DFT results

Compound	Space group	Functional	Volume [Å³ per atom]	expt.
Li7SbO6	R3	PET-OMat-S+D3(BJ) (machine-learned potential)	9	volume 9.05 Å³/atom (diffraction)